DFT results

In2GaNAs2 in P3m1 / DFT-LDA / N(E) within ~0.4 eV of E_F 0.120 states/eV per atom
GaAl2P3 in Cm, +3% uniaxial deformation along [001] / DFT (PBE) / energy relative to the unstrained structure 8.878 meV per atom / uniaxial tensile stress (negative in compression) 4.560 GPa
Cs2LiAlH6 in Fm-3m / DFT (PBEsol) / mass density 3.561 g cm⁻³ / nearest-neighbor distance averaged over all atoms 2.087 angstrom / unit cell dimension a 8.293 angstrom / Li-site bond length averaged over the 6 nearest neighbours 2.340 angstrom
B2 MgAg in Pm-3m / r2SCAN meta-GGA / N(E) within ~0.2 eV of E_F 0.275 states/eV per atom / mean carrier speed at the Fermi energy 13.38 10⁵ m/s / isotropic shear modulus μ (Hill approximation) 31.75 GPa / Hill Young's modulus E_H 82.96 GPa / second-order elastic constant C11 89.70 GPa / second-order elastic constant C12 62.23 GPa; vs measured: C11 = 84 GPa (B2, single crystal, 298 K), C12 = 56.4 GPa (at 300 K, by ultrasonic pulse-echo, on a single crystal)
Ni2Sn in P63/mmc / r2SCAN meta-GGA / mass density 9.589 g cm⁻³ / nearest-neighbor distance averaged over all atoms 2.507 angstrom / unit cell dimension a 4.249 angstrom / lattice parameter c 5.229 angstrom / Sn-site bond length averaged over the 11 nearest neighbours 2.661 angstrom
chalcopyrite ZnGeP2 in I-42d, -3% biaxial strain in (001), no Poisson relaxation / r2SCAN meta-GGA / calculated E_gap 1.29 eV; vs measured: unstrained ZnGeP2 (I-42d): band gap = 2.05 eV (experimental pseudodirect gap quoted from Landolt-Börnstein)
GeSiO4 in Cmmm / DFT (PBEsol) / static dielectric constant 12.5
Pb2TiNbO6 in P4/mmm, -3% uniaxial strain along [110] / DFT (PBEsol) / unit cell dimension a 3.959 angstrom / lattice parameter c 8.000 angstrom / mass density 8.630 g cm⁻³ / nearest-neighbor distance averaged over all atoms 2.126 angstrom / minimum distance from Pb to its nearest neighbors 2.709 angstrom / maximum first-shell bond length around lead 2.923 angstrom
Sn2CSi in P-4m2 / DFT (PBEsol) (remark: doubtful) / N(E) within ~0.2 eV of E_F 0.108 states/eV per atom
GeSb2Te4 in R-3m, ε_biax = +1.5% in the (10-10) plane / DFT (PBE) (remark: doubtful) / N(E) within ~0.2 eV of E_F 0.332 states/eV per atom
V6GeSi in Pm-3, +1.2% uniaxial strain along [001] / SevenNet-l3i5 (machine-learned potential) / energy relative to the unstrained structure 0.838 meV per atom / uniaxial tensile stress (negative in compression) 1.742 GPa
Hf4Co7Ge6 in Im-3m, +3% [110]/[001] shear strain / DFT (PBE) / N(E) within ~0.4 eV of E_F 0.447 states/eV per atom
RuNbO4 in Cmmm / LAK / N(E) within ~0.2 eV of E_F 0.523 states/eV per atom
MoZr4N5 in Immm / r2SCAN meta-GGA / mass density 7.547 g cm⁻³ / nearest-neighbor distance averaged over all atoms 2.251 angstrom / unit cell dimension a 3.200 angstrom / lattice constant b 4.556 angstrom / lattice parameter c 16.02 angstrom / Mo-site bond length averaged over the 6 nearest neighbours 2.264 angstrom
CdZn3Se4 in P3m1 / r2SCAN meta-GGA / volume 24.2 Å3/atom
SnSi4C5 in R3m, P = 3 GPa / PBE0+D3(BJ)-ATM / calculated E_gap 2.60 eV
W2ReMoO8, nanosheet, strained +0.75% along both in-plane axes / DFT-LDA / N(E) within ~0.2 eV of E_F 0.297 states/eV per atom
ScGaN2 in P3m1 / DFT-LDA / isotropic shear modulus μ (Hill approximation) 59.62 GPa / Hill Young's modulus E_H 159.9 GPa / second-order elastic constant C11 274.6 GPa / second-order elastic constant C12 129.5 GPa / second-order elastic constant C13 129.5 GPa
CaSrTi2O6 in Amm2 / DFT (PBE) / direction-averaged hole mass m_h (harmonic mean) 1.256 m0
2H-CuAlO2 in P6_3/mmc / MACE-MPA-0 (machine-learned potential) / isotropic shear modulus μ (Hill approximation) 73.93 GPa / Hill Young's modulus E_H 193.4 GPa / second-order elastic constant C11 277.9 GPa / second-order elastic constant C12 86.50 GPa / second-order elastic constant C13 85.54 GPa / second-order elastic constant C33 484.6 GPa
MgO in Fm-3m / r2SCAN meta-GGA / mass density 3.627 g cm⁻³ / unit cell dimension a 4.195 angstrom; vs measured: density = 3.58 g/cm³ (periclase, 298 K), a = 4.21 Å (powder, X-ray diffraction)
Zr2Sn2S5Se3 in Pm / HSEsol / calculated E_gap 0.36 eV
SiWO5 in I4mm, P = 1.5 GPa / DFT (PBE) / calculated E_gap 1.63 eV
Sn2Ge3Si3 in Pm, ε_biax = -2.4% in the (001) plane / PET-OMAD-S (machine-learned potential) / energy relative to the unstrained structure 11.33 meV per atom / ⟨σ_∥⟩ (tension positive) -3.207 GPa
Hf2Se3Te in P-3m1, P-3m1-ordered, unlike-pair fraction 12% / PBE+D3(BJ) / volume 25.3 Å3/atom
β-GaN, +1% uniaxial deformation along [111] / MACE-MPA-0 (machine-learned potential) (remark: without LO-TO splitting) / top zone-centre optical mode 495 1/cm; vs measured: unstrained GaN (F-43m): highest zone-centre phonon = 552 cm⁻¹
GeS2, nanosheet, uniaxially strained in-plane by +1.5%, normal to a shortest lattice vector / WC / VBM depth below vacuum 5.57 eV
MoRe2O9 in P4/mmm, -1% biaxial strain in the (100) plane / DFT (PBEsol) / lattice parameter c 11.22 angstrom / mass density 6.424 g cm⁻³ / nearest-neighbor distance averaged over all atoms 1.865 angstrom / minimum distance from Mo to its nearest neighbors 1.867 angstrom / maximum first-shell bond length around molybdenum 1.894 angstrom / out-of-plane strain normal to (100) 0.176 %
SrRuO3 in Imma, +4.5% shear strain between [010] and [100] / DFT (PBEsol) / net magnetization 0.36 μB per atom; vs measured: unstrained SrRuO3 (orthorhombic perovskite, Pnma): saturation moment per atom = 0.28 μB
YCoGa5 in P4/mmm / DFT (PBE) / formation enthalpy -0.47 eV per atom
RbGaCuAs2 in P-4m2 / DFT-LDA / volume 24.9 Å3/atom
SrB2VO6 in R-3 / PBE+U / largest atomic spin magnetic moment 1.030 Bohr magnetons